CsCl-type RuSc (under an applied pressure of 4 GPa) was studied in PBE, where its V/N equals 16.1 A^3/atom. Experiment gives RuSc (Pm-3m) at ambient pressure a volume of 16.43 Å³/atom (diffraction). Within r2SCAN+rVV10, trigonal MoWTa (P3m1, #156) is found to have an enthalpy of formation of -0.10 eV per atom. Within PBE, HfSi2O6 (C222) (-1% uniaxial strain along [010]) is found to have a strain energy per atom of 0.390 meV per atom and a uniaxial stress (+ tensile, − compressive) of -0.742 GPa. Within PET-OMAD-S (machine-learned potential), rhombohedral GaInN2 (R3m, #160) is found to have a V/N of 13.4 A^3/atom.